Calculations on Zr₄O₂N₃F₃ (space group P1) with r2SCAN+D4 yield a volume of 12.4 Å³/atom.
With optB86b-vdW, we obtain for GST124 (GeSb₂Te₄) (space group R3m) a volume of 31.1 Å³/atom.
With r2SCAN+rVV10, we obtain for CaHgOCl₂ (space group C2/m) a volume of 22.2 Å³/atom.
With DFT-PBEsol, we obtain for La4Sb3 (space group I-43d) a volume of 31.3 Å³/atom. In experiments on it, the volume is 32.08 Å³/atom (diffraction).